Calculated properties

Compound, Space group, Case, Functional, Result, experimental value
CsBr, "P6₃/mmc, No. 194", on the lattice of CsI, PET-OMat-S (machine-learned potential), min. optical phonon freq. at Γ (imag. as negative) 14.46 1/cm, -
L12 Pt3Sn, Pm-3m, +1% biaxial strain in the (001) plane, HSE06, calculated electronic band gap 0.00 eV, -
S, "C222₁, No. 20", +1.5% biaxial strain in the (001) plane, HSE06+D3, average volume per atom 28.8 Å³ per atom, "unstrained S (Fddd): volume 25.76 Å³/atom (298 K, diffraction)"
hcp K, -, -, r²SCAN, C13 1.53 GPa; C33 7.22 GPa; C44 0.96 GPa; Poisson's ratio from the Hill-averaged bulk and shear moduli 0.342; longitudinal acoustic velocity (polycrystalline average) 2.464 km/s; polycrystalline transverse sound velocity 1.206 km/s, "K (Im-3m): longitudinal speed of sound 2600 m/s, transverse speed of sound 1.22 km/s (293 K); K (bcc, Im-3m): Poisson's ratio 0.35"
Na₂CdSnTe₄, "I4̄, No. 82", -, r²SCAN, E_f -0.65 eV/atom, -
ordered Cd₀.₇₅Zn₀.₂₅S₀.₇₅Se₀.₂₅, "P3m1, No. 156", -, PBEsol, "min. optical phonon freq. at Γ (imag. as negative) 29.53 1/cm; average lattice thermal conductivity at 300 K 5.042 W/m-K; phonon thermal conductivity κph in the plane normal to c at 300 K 5.377 W/m-K; κL along the c axis at 300 K 4.371 W/m-K; isotopically pure lattice thermal conductivity κ_pure at 300 K, averaged over x, y and z 5.167 W/m-K", -
LiNbO3-type ZnSnO₃, -, -, Hartree-Fock, calculated smallest valence-to-conduction band gap at the same k-point 12.24 eV, band gap 3.4 eV
NbAu₂Ga, "Cmmm, No. 65", -, PBEsol, average volume per atom 16.8 Å³ per atom, -
ScCu₂Ga₃, "P6/mmm, No. 191", -, HSE06, E_f -0.32 eV/atom, -
TaW2Mo, C2/m, -, EAM (force field), bulk modulus K 267 GPa, -
Au3Pd, Pmm2, -, r²SCAN, electron-phonon interaction constant lambda 0.143; electronic mean free path at T = 300 K 33.05 nm, -
TaAgCu4, F-43m, -, LDA, electronic density of states near the Fermi level (within about 0.2 eV) 0.271 states/eV per atom, -
LiZnAs, "P6₃/mmc, No. 194", -, WC, effective mass of electrons 0.08 mₑ, -
GaAlN2, R3m, -0.5% uniaxial strain along [11-20], r²SCAN, average strain perpendicular to the loading direction 0.118 %, -
LaInO₃, "R3̄c, No. 167", -, r²SCAN, mean clamped-ion dielectric constant 4.495; n∞ (orientational average) 2.120; linear birefringence (e-ray index minus o-ray index) -0.117, -
ordered Cs₀.₅Rb₀.₅CdP, "P4mm, No. 99", +0.8% biaxial strain in the (001) plane, PET-MAD-S 1.6+D3(BJ) (machine-learned potential), strain energy 0.693 meV/atom; average in-plane stress (tensile positive) 0.470 GPa, -
Na₂SbO₃F, "I4mm, No. 107", -, HSE06, calculated smallest valence-to-conduction band gap at the same k-point 3.745 eV, -
MgSnO₂, "I4mm, No. 107", -0.5% biaxial strain in the (100) plane, B3LYP, calculated smallest valence-to-conduction band gap at the same k-point 3.559 eV, -
Cu₂CdIn₂Se₅, "Cm, No. 8", -, SCAN0, calculated smallest valence-to-conduction band gap at the same k-point 1.376 eV, -
ZrW₂Mo₅, "I4/mmm, No. 139", -, HSE06, average volume per atom 16.1 Å³ per atom, -
MnCuN, "P4/nmm, No. 129", at 12 GPa, LDA, magnetization M 0.90 μ_B/atom, -
YAlWO₆, "P312, No. 149", -, r²SCAN, min. optical phonon freq. at Γ (imag. as negative) 126.5 1/cm; mean clamped-ion dielectric constant 4.170; n∞ (orientational average) 2.042; linear birefringence (e-ray index minus o-ray index) -0.090, -
RhSi₂, "I4/mcm, No. 140", -, SevenNet-l3i5 (machine-learned potential), maximum phonon frequency at Γ (simulation cell) 383.9 1/cm, -
ordered SrZn₀.₅Cd₀.₅OSe, "Cm, No. 8", on the lattice of Sr2ZnCdO2Te2, HSE06, calculated electronic band gap 2.43 eV, -
Mg₂Cu₃PtZn₆, "Imm2, No. 44", -, LDA, electronic density of states near the Fermi level (within about 0.4 eV) 0.331 states/eV per atom, -
hexagonal ZnSe, -, +1% uniaxial strain along [1-100], GLLB-SC, calculated smallest valence-to-conduction band gap at the same k-point 2.282 eV, "unstrained ZnSe (wurtzite, P63mc): band gap 2.8 eV (0 K, direct)"
MgZn₂S₃, "Cmc2₁, No. 36", -, PET-OMat-S (machine-learned potential), "average lattice thermal conductivity at 300 K 12.62 W/m-K; isotopically pure lattice thermal conductivity κ_pure at 300 K, averaged over x, y and z 13.02 W/m-K", -
MgCdSeTe, R3m, -, r²SCAN, "min. optical phonon freq. at Γ (imag. as negative) 41.63 1/cm; average lattice thermal conductivity at 300 K 7.480 W/m-K; phonon thermal conductivity κph in the plane normal to c at 300 K 8.042 W/m-K; isotopically pure lattice thermal conductivity κ_pure at 300 K, averaged over x, y and z 7.718 W/m-K", -
TaGe, "Fdd2, No. 43", -, HISS+SOC, electronic density of states near the Fermi level (within about 0.4 eV) 0.590 states/eV per atom, -
KMgCuSe₂, "P2/c, No. 13", -, rev-vdW-DF2, calculated smallest valence-to-conduction band gap at the same k-point 2.164 eV, -
InGa2P2Sb, Cm, -, r2SCAN+SOC, average volume per atom 24.6 Å³ per atom, -
ordered ZrSSe₀.₅Te₀.₅, "P3m1, No. 156", +1% biaxial strain in the (0001) plane, HSE06+D3(BJ), electronic density of states near the Fermi level (within about 0.2 eV) 0.168 states/eV per atom; strain energy 2.142 meV/atom; average in-plane stress (tensile positive) 1.432 GPa, -